perovskite NiKF3 / r2SCAN+U / volume 13 A^3/atom
BeCs3IBr4 [I4/mcm, tetragonal] / r2SCAN+rVV10 / volume 38 A^3/atom
KNi3Pb5 [P6/mmm] / r2SCAN meta-GGA / volume 26 A^3/atom
PdHgCs2Br6 [I4/mmm, tetragonal] / rev-vdW-DF2 / volume 34 A^3/atom
AlTi2C MAX phase / r2SCAN meta-GGA / volume 14 A^3/atom
SnCu2BaSe4 [Ama2, orthorhombic] / r2SCAN+rVV10 / volume 26 A^3/atom [lab value: volume = 26.37 Å³/atom (298 K, diffraction)]
WTl2O4 [C2/m, monoclinic] / r2SCAN meta-GGA / volume 20 A^3/atom
NiHfSi3 [Cmmm, orthorhombic] / r2SCAN meta-GGA / volume 15 A^3/atom
Mn3As2 [Ibam, orthorhombic] / r2SCAN+rVV10 / volume 20 A^3/atom
RhOF [Pmn2_1, orthorhombic] / r2SCAN meta-GGA / volume 11 A^3/atom
AlInAs2 [R3m, rhombohedral] / r2SCAN+rVV10 / volume 25 A^3/atom
PtTe2 [P-3m1, trigonal] / r2SCAN+rVV10 / volume 25 A^3/atom [lab value: volume = 24.43 Å³/atom (diffraction)]